Computed values

TiGa2O5 (C2/c), [010] axis strained uniaxially by -0.8% / optB88-vdW (remark: doubtful) / hole mass (harmonic mean over directions): 1.156 m_e
SnCdCu2Te4 (I-42m), 0.5 GPa / PBE+D3 / calculated band gap: 0.00 eV
Ga3In3P5As (P3m1) / PET-MAD-S 1.6 (machine-learned potential) / shear modulus (Hill average): 36.81 GPa / Young's modulus (Hill average): 93.67 GPa / elastic constant C11: 122.5 GPa / elastic constant C12: 43.62 GPa / elastic constant C13: 35.15 GPa / elastic constant C33: 145.3 GPa
rocksalt KI / LDA / shear modulus (Hill average): 7.71 GPa / Young's modulus (Hill average): 19.93 GPa / elastic constant C11: 40.52 GPa / elastic constant C12: 3.72 GPa / elastic constant C44: 3.91 GPa [expt.: shear modulus = 5.8 GPa (polycrystal, 298 K), Young's modulus = 14 GPa, C11 = 27.4 GPa (single crystal), C12 = 4.3 GPa (rocksalt), C44 = 3.7 GPa (cubic, single crystal, 298 K)]
AuCuSnBi (P3m1), +1% biaxial strain in the (11-20) plane / r²SCAN / density of states within about 0.2 eV of the Fermi level: 0.422 states/eV per atom / mean Fermi velocity: 8.440 10⁵ m/s / energy relative to the unstrained cell: 1.410 meV/atom / mean in-plane stress, positive in tension: 0.975 GPa
Zr2NbCN2 (I4mm) / MACE-MPA-0 (machine-learned potential) / lowest optical phonon at the zone centre (negative if imaginary): 110.5 cm⁻¹
Sn4S3Se (Cmmm) / PBEsol (remark: doubtful: the gap is so narrow that the bands may be crossed or inverted) / calculated band gap: 0.05 eV [expt.: SnS0.75Se0.25 (alloy, orthorhombic, Pnma): smallest direct gap = 1.2 eV (film, UV-Vis transmission)]
NbBr5 (I4/m) / r²SCAN+D3(BJ) / electron effective mass: 1.04 m_e
KLaNb2O6 (P4/mmm), +1% biaxial strain in the (100) plane, other dimensions held / PBE / mean distance to the nearest neighbour: 2.197 Å / shortest distance from O to its first shell of neighbours: 2.023 Å / longest distance from O to its first shell of neighbours: 2.063 Å
Hg2SSe (P-4m2) / MACE-MPA-0 (machine-learned potential) / volume: 29.1 Å³/atom
ReWS2Se2 (P-6m2), 6 GPa / PBE+D3(BJ) / volume: 17.0 Å³/atom
Ga4In (P4/nbm) / PBEsol (remark: doubtful) / lattice constant a: 5.638 Å
GaSi2 (P-3m1), at the lattice parameters of GaAl2 / WC (remark: doubtful) / mean Fermi velocity: 11.77 10⁵ m/s
TiZrPb2O6 (Amm2) / PBEsol / lowest optical phonon at the zone centre (negative if imaginary): -57.83 cm⁻¹
NbScLi4N4 (P2/m), [100] axis strained uniaxially by -1% / PBE / electron effective mass: 0.59 m_e
W4S5Se3 (Pm), ε_biax = +0.5% in the (001) plane / r²SCAN / hole mass (harmonic mean over directions): 0.649 m_e